How well do first-principles methods describe Cs2CO3 (P21/c)?

Volume: lab: 21.21 Å³/atom (diffraction) | calculated: r2SCAN+D3 20.71 Å³/atom; HSEsol 20.51 Å³/atom; r2SCAN meta-GGA 21.17 Å³/atom; PET-OMat (a learned potential that was trained on PBE), at its own relaxed structure and not DFT's 22.7 Å³/atom; DFT (PBE) 22.71 Å³/atom; rVV10 20.71 Å³/atom; DFT-LDA 19.15 Å³/atom; HSE06 hybrid DFT 21.88 Å³/atom; DFT (PBEsol) 20.9 Å³/atom; PBE0 22.04 Å³/atom; revTPSS 22.06 Å³/atom; BLYP 24.06 Å³/atom; AM05 22.11 Å³/atom; PET-OMATPES (a learned potential that was trained on r2SCAN), at its own relaxed structure and not DFT's 21.05 Å³/atom
Density: lab: 4.11 g/cm³; 4.24 g/cm³; 4.2 g/cm³ (298 K) | calculated: r2SCAN meta-GGA 4.26 g/cm³; r2SCAN+rVV10 4.45 g/cm³
Formation energy: lab: -274.2 kcal/mol, or -1.982 eV/atom (formation enthalpy, 298 K); -1148 kJ/mol, or -1.9837 eV/atom (formation enthalpy, 298 K) | calculated: RPBE -1.625 eV/atom; DFT (PBEsol) -1.814 eV/atom; SCAN -1.912 eV/atom; r2SCAN+D4 -1.903 eV/atom; r2SCAN+rVV10 -1.94 eV/atom; r2SCAN0 -1.887 eV/atom; r2SCAN meta-GGA -1.882 eV/atom; DFT-LDA -2.015 eV/atom; HSE06 hybrid DFT -1.778 eV/atom; HSEsol -1.842 eV/atom; PBE0 -1.791 eV/atom; PBE+D3 -1.81 eV/atom; PET-OMat (a learned potential that was trained on PBE), at its own relaxed structure and not DFT's -1.741 eV/atom; rev-vdW-DF2 -1.863 eV/atom
Static dielectric constant: lab: 6.53 (291 K, at 200 kHz) | calculated: r2SCAN meta-GGA 8.67